DFT results

formula	symmetry	system	method	remark	result	measured
Ca1 Mg1 Mo2 N6	P1	+2% (010) biaxial strain	r2SCAN	doubtful	m_h* (harmonic average over directions) 1.043 m₀	-
CaWSe4	P2/c	-	HSE06	-	first-shell ⟨d⟩ at the Se site 2.712 Å	-
Mo1 Se8 Sn2 W1	P3m1	-	LDA	-	density of states within about 0.4 eV of the Fermi energy 0.297 states/eV per atom	-
antiperovskite Ti3InN	-	-1.6% [001] uniaxial strain	WC	-	computed bandgap 0.0 eV	-
Pb1 Pd5 Sb1	P4/mmm	-	LDA	-	average volume per atom 17 Å^3/atom	-
tetragonal zinc phosphide	-	-3% (001) biaxial strain	GW (G0W0@r2SCAN)	-	computed bandgap 0.7 eV	unstrained Zn3P2 (P42/nmc): band gap = 1.5 eV
WSbBi	I4/mmm	+1.6% uniaxial strain along [001]	HSE06	-	computed bandgap 0.0 eV	-
Cd2 Hg2 Mg1 Te5	I-4m2	-2% [001] uniaxial strain	r2SCANh	-	computed min. direct gap 1.032 eV	-
KHBr2	R-3m	-	r2SCAN	-	average volume per atom 36 Å^3/atom	-
Co2 Sn1 Ti1	P4/mmm	(001)-plane biaxial strain: +1%, cell clamped out of plane	r2SCAN	-	magnetic moment per atom 0.5 Bohr magnetons per atom	unstrained Co2 Sn1 Ti1 (L2_1 Heusler, Fm-3m): saturation moment per atom = 0.4925 μB (5 K, SQUID magnetometry)
Al5 Co2 Ta1	I4/mmm	at a pressure of 6 GPa	HSE06	-	average volume per atom 13 Å^3/atom	-
Mn1 Ni1 Sn1	P63/mmc	at the lattice parameters of MnNiGe	PBEsol	-	average nearest-neighbor distance ⟨d_NN⟩ 2.404 Å; Sn-site bond length averaged over the 11 nearest neighbours 2.547 Å	-
Al1 As4 B2 Ga1	Ima2	-	PBEsol	-	electron effective mass 0.20 m₀	-
C10H7F2N3O	P-1	at a pressure of 1 GPa	PBEsol+D3	-	m_h* (harmonic average over directions) 2.352 m₀	-
Hf3Zr3CoBi2	P-62m	+0.5% biaxial strain in the (0001) plane	r2SCAN	-	density of states within about 0.2 eV of the Fermi energy 0.649 states/eV per atom; strain energy per atom 0.594 meV/atom; ⟨σ_∥⟩ (tension positive) 1.056 GPa	-
Al2 B1 Cu4 In1 S8	C2	-1% (001) biaxial strain	r2SCAN	-	electron effective mass 0.30 m₀	-